[r²SCAN] CuF (space group P63mc): ΔE (vs. I4/mmm phase) = -66.17 meV/atom
[r²SCAN] Sn2P (space group I41/amd): average DOS within approximately ±0.2 eV of the Fermi level = 0.345 states/eV per atom
[GGA-PBEsol] Al6MoTi (space group C2/m, monoclinic): E_f = -0.37 eV atom⁻¹
[r²SCAN] ordered Cd0.8Zn0.2Se (space group Imm2, orthorhombic): cell volume per atom = 27.5 Å^3/atom
[rigid-ion Morse (force field)] ordered Sr0.5Ca0.5O (space group R-3m, rhombohedral), at 4 GPa: cell volume per atom = 14.6 Å^3/atom
[PET-OMAD-S (machine-learned potential)] zinc-blende indium(III) antimonide (space group F-43m, cubic) (remark: without LO-TO splitting): highest-frequency Γ mode without LO–TO splitting = 175 cm-1; vs lab value: highest zone-centre phonon 180 cm⁻¹ (zinc blende, Raman spectroscopy)
[PBE+U] V2NiK3O8 (space group P-3m1, trigonal): length of lattice vector a = 5.773 Å, unit-cell parameter c = 7.556 Å
[GGA-PBEsol] 4H-SiC (space group P63mc): frequency of the lowest Γ-point optical mode (negative values denote imaginary frequencies) = 188.0 cm-1
[GGA-PBEsol] Sc2RuBiO6 (space group R3, rhombohedral), at 5 GPa: cell volume per atom = 12.0 Å^3/atom
[MACE-MPA-0 (machine-learned potential)] fluorite-type CoSi2 (space group Fm-3m) (remark: without LO-TO splitting): highest-frequency Γ mode without LO–TO splitting = 316 cm-1
[r2SCAN+rVV10] Pt3S3Te2Se, nanosheet, +2% biaxial strain in its plane (remark: doubtful): electron affinity χ = 3.96 eV
[WC] gold (space group Fm-3m, cubic): average DOS within approximately ±0.2 eV of the Fermi level = 0.295 states/eV per atom, mean Fermi speed = 13.09 10⁵ m/s